r2SCAN gives BaAl₂ZrO₆ (No. 123) a hole effective mass mh* harmonically averaged over directions of 1.823 m_e.
HSE06 predicts that In2CS (P3m1) has a calculated Eg of 0.47 eV.
PBEsol predicts that K₂AuAs (No. 63) (biaxial ε∥ = -1%, (001) plane) has a cell volume per atom of 28.5 Å³/atom.
PBEsol predicts that Si₃CGe₂ (No. 156) (biaxial ε∥ = +2.25%, (0001) plane) has a cell volume per atom of 18.1 Å³/atom.
PBEsol gives In₂ScAlN₄ (No. 160) (biaxial ε∥ = +0.5%, (0001) plane) an E(ε) − E(0) of 0.717 meV per atom and a direction-averaged in-plane stress σip (positive for tension) of 2.265 GPa.
revPBE predicts that Ti8C5 (R-3m) (at 16 GPa) has a near-Fermi-level density of states (DOS, window half-width ≈ 0.4 eV) of 0.471 states/eV per atom.
PET-OMat-S (machine-learned potential) predicts that Zn₃S₂Se (No. 156) has a cell volume per atom of 21.3 Å³/atom.
PET-OMAD-S (machine-learned potential) predicts that ZnSe (No. 186) (keeping the ZnS lattice) has a lowest zone-center optical phonon frequency (negative if imaginary) of 29.11 cm-1.
LDA gives bcc Co a near-Fermi-level density of states (DOS, window half-width ≈ 0.2 eV) of 1.470 states/eV per atom, a mean Fermi velocity ⟨vF⟩ of 3.206 10⁵ m/s, an electron spin polarization in an energy window around EF of -80.57 % and a largest single-site spin moment (m_max) of 1.714 Bohr magnetons. Experiment gives Co (Im-3m) an ordered moment of 1.7 μB (film, for Co).
LDA predicts that Al₃P₂As (No. 156) ([1-100], [11-20] shear strain component = +4.5%) has an E(ε) − E(0) of 6.504 meV per atom and a shearing stress (τ) of 2.229 GPa.
PBEsol predicts that CoAlO₃ (No. 148) (under an applied pressure of 9 GPa) has a ΔV/V0 of -3.226 %.
SevenNet-0 (machine-learned potential) gives LuCrO3 (R-3c) a lowest zone-center optical phonon frequency (negative if imaginary) of -131.7 cm-1.
PBE+D3(BJ) gives W₄Se₅Te₃ (No. 156) (ε = -1.5% along [1-100], all other strain components zero) an average nearest-neighbour interatomic distance of 2.588 Å, a min. Te–1NN distance of 2.691 Å and a largest Te–ligand distance in the first coordination shell of 2.707 Å.
PET-OMat-S (machine-learned potential) gives SnSiGe₂ (No. 115) an E_form of 0.08 eV per atom.
r2SCAN gives Pb₃SSe₂ (No. 12) an a of 7.484 Å, a lattice constant b of 12.96 Å, a length of lattice vector c of 4.318 Å, a density of 7.876 g/cm3, an average nearest-neighbour interatomic distance of 3.028 Å and a lattice angle β of the conventional cell of 125.2 degrees.
PBE gives SiO₂ (No. 82) an E_form of -2.77 eV per atom. In the lab, SiO2 (phase not stated) shows a formation enthalpy of -910.7 kJ/mol (298 K).
rigid-ion Morse (force field) gives MgZn₂O₃ (No. 44) (biaxial ε∥ = -1.6%, (001) plane) a cell volume per atom of 11.7 Å³/atom.
PBE+D3(BJ) gives HfPtS2Se2 (P3m1) an E_form of -0.94 eV per atom.
AM05+SOC predicts that SnGe (No. 216) (remark: doubtful) has a near-Fermi-level density of states (DOS, window half-width ≈ 0.2 eV) of 0.058 states/eV per atom.
PBEsol predicts that MnP-type FeP (No. 62) ([100], [001] shear strain component = +4.5%) has a near-Fermi-level density of states (DOS, window half-width ≈ 0.2 eV) of 0.295 states/eV per atom, a largest single-site spin moment (m_max) of 0.577 Bohr magnetons, an E(ε) − E(0) of 11.19 meV per atom and a shearing stress (τ) of 7.267 GPa. In experiments on unstrained FeP (Pnma), the ordered moment is 0.46 μB (for Fe, 4.2 K, Fe I site).
revPBE gives LaSb₂FeO₆ (No. 146) a magnetization M of 0.50 μB per atom.
LDA predicts that SrMnSn₂ (No. 139) (remark: not the ground state) has a magnetization M of 0.61 μB per atom.
PBEsol predicts that AgNaBr₂ (No. 166) has a lowest zone-center optical phonon frequency (negative if imaginary) of 62.57 cm-1, an orientationally averaged electronic relative permittivity εr,∞ of 4.145, a directionally averaged long-wavelength refractive index of 2.036 and a birefringence Δn (ne − no) of -0.092.
PBEsol predicts that β-Si₃N₄ (starting from the P63 structure) has a cell volume per atom of 10.6 Å³/atom. In the lab, it shows a volume of 10.39 Å³/atom (150 K, diffraction).
PBE+D3(BJ) predicts that In₃Se₂S (No. 8) ((100) biaxial strain, ε∥ = +2%, ε⊥ = 0) has an average nearest-neighbour interatomic distance of 2.613 Å, a min. In–1NN distance of 2.550 Å and a largest In–ligand distance in the first coordination shell of 2.812 Å.
PBE predicts that MnAgP (No. 189) (keeping the MnNiP lattice) has an average nearest-neighbour interatomic distance of 2.242 Å and an average of the 4 shortest interatomic distances from the Ag site of 2.252 Å.
PBEsol predicts that YScAl₂O₆ (No. 164) (keeping the YLuAl₂O₆ lattice) has a hole effective mass mh* harmonically averaged over directions of 1.147 m_e.
PBEsol gives MgZnSnSe₄ (No. 82) an a of 5.773 Å, a length of lattice vector c of 11.11 Å, a density of 4.701 g/cm3 and an average nearest-neighbour interatomic distance of 2.484 Å.
LDA predicts that SnZn3O4 (P3m1) (remark: doubtful: the gap is so narrow that the bands may be inverted) has an electron effective mass m* of 0.55 m_e.
LAK gives Fe₂Co₂N (No. 123) (biaxial ε∥ = -2.4%, (001) plane) a near-Fermi-level density of states (DOS, window half-width ≈ 0.2 eV) of 0.579 states/eV per atom, an electron spin polarization in an energy window around EF of -77.71 % and a largest single-site spin moment (m_max) of 2.843 Bohr magnetons.
PET-OMAD-S (machine-learned potential) gives Ag₆ZnTl (No. 123) a VRH shear modulus G of 21.88 GPa, a Young's modulus (Voigt–Reuss–Hill average) of 60.83 GPa, a single-crystal elastic constant C11 of 110.3 GPa, a single-crystal elastic constant C12 of 83.72 GPa, a single-crystal elastic constant C13 of 85.01 GPa and a single-crystal elastic constant C33 of 102.1 GPa.
HSE06@PBE gives 3R-MoTe2 (R3m) a calculated Eg of 1.11 eV. In experiments on MoTe2 (2H, P63/mmc), the band gap is 1.0 eV (bulk, indirect).